Computed values

Q: What does r2SCAN give for tetragonal IrO2 [P4_2/mnm] (+1.5% uniaxial strain parallel to [001])?
A: The resistivity from phonons at 300 K (in the basal plane) is 7.442 μΩ cm, the resistivity from phonons at 300 K (along c) is 11.96 μΩ cm, the electron-phonon coupling constant λ is 0.163 and the electrons' mean free path at 300 K is 15.60 nm.
In experiments on unstrained IrO2 (rutile, P42/mnm), the resistivity is 28 μΩ cm (single crystal, in the basal plane, 300 K, resistivity) and the resistivity is 49 μΩ cm (single crystal, along c, 300 K, resistivity).

Task: estimate the rev-vdW-DF2 result for monoclinic ordered Sn0.5Ge0.5S0.25Te0.5Se0.25 [Pm] (remark: without LO-TO splitting).
Answer: top optical phonon 232 cm-1

Q: What does PBEsol give for Sn2GeS3 [Cm]?
A: The highest zone-centre vibration of the computed cell is 242.9 cm⁻¹.

Task: estimate the PET-OMAD-S (machine-learned potential) result for orthorhombic ordered YHf0.5Ti1.5Ir2 [C222] (+0.8% uniaxial strain parallel to [100]).
Answer: volume 19.4 Å³/atom

Task: estimate the r2SCAN result for tetragonal ScTiInAl [I4/mmm] (in the ZrScInAl lattice).
Answer: lowest optical phonon at the zone centre (negative if imaginary) 97.39 cm⁻¹

Task: estimate the PBEsol result for cubic Hf3InB [Pm-3m].
Answer: theoretical band gap 0.00 eV

Task: estimate the PBEsol result for chalcopyrite ZnSiAs2 (remark: doubtful).
Answer: static permittivity 14.5

Q: What does HSE06 give for C15 TaV2 ((111) biaxial strain, ε = +1.6%)?
A: The density of states within about 0.2 eV of the Fermi level is 0.988 states/eV per atom, the energy relative to the unstrained cell is 0.529 meV/atom and the mean in-plane stress, positive in tension is 2.054 GPa.

Task: estimate the PBEsol result for rhombohedral ordered MgS0.2Se0.2Te0.6 [R3m] (+1.6% [0001] uniaxial strain, lateral dimensions fixed).
Answer: lowest optical phonon at the zone centre (negative if imaginary) 26.69 cm⁻¹, mean electronic relative permittivity 5.279, long-wavelength refractive index (mean over directions) 2.298 and birefringence (extraordinary less ordinary index) -0.005

Q: What does PBEsol give for BaMg2Ge2 [Fmmm]?
A: The lattice constant a is 6.533 Å, the lattice constant b is 6.541 Å, the lattice constant c is 11.33 Å, the density is 4.545 g/cm³, the mean distance to the nearest neighbour is 2.850 Å and the mean distance from Mg to its 4 nearest neighbours is 2.774 Å.

Task: estimate the r2SCAN result for orthorhombic ordered Cd0.5Hg0.5S [Pmn2_1] (remark: doubtful: two programs disagree under PBEsol).
Answer: mean lattice thermal conductivity at 300 K 1.058 W/(m K) and mean lattice thermal conductivity at 300 K with a single isotope of each element 1.065 W/(m K)

Q: What does r2SCAN give for monoclinic ScPO4 [P2/c]?
A: The density is 4.157 g/cm³, the mean distance to the nearest neighbour is 1.728 Å, the lattice constant a is 4.580 Å, the lattice constant b is 5.210 Å, the lattice constant c is 4.705 Å and the β of the conventional cell is 95.37 °.
Experiment gives ScPO4 (tetragonal, I41/amd) a density of 3.7 g/cm³.

Q: What does PET-OMat-S (machine-learned potential) give for rhombohedral Y2GeC [R-3m] (remark: without LO-TO splitting)?
A: The top optical phonon is 442 cm-1.

Q: What does r2SCAN give for cubic Mo6RuCo [Pm-3]?
A: The density is 10.26 g/cm³, the mean distance to the nearest neighbour is 2.511 Å, the lattice constant a is 4.920 Å and the mean distance from the Mo site to its 14 nearest neighbours is 2.859 Å.

Q: What does PBEsol give for B1 MgSe (-1% uniaxial strain parallel to [111])?
A: The energy relative to the unstrained cell is 0.828 meV/atom and the uniaxial stress, positive in tension is -1.039 GPa.

Q: What does PBEsol give for monoclinic ordered AgAlSe1.5Te0.5 [C2] ((001) biaxial strain, ε = -1%)?
A: The energy relative to the unstrained cell is 1.090 meV/atom and the mean in-plane stress, positive in tension is -0.688 GPa.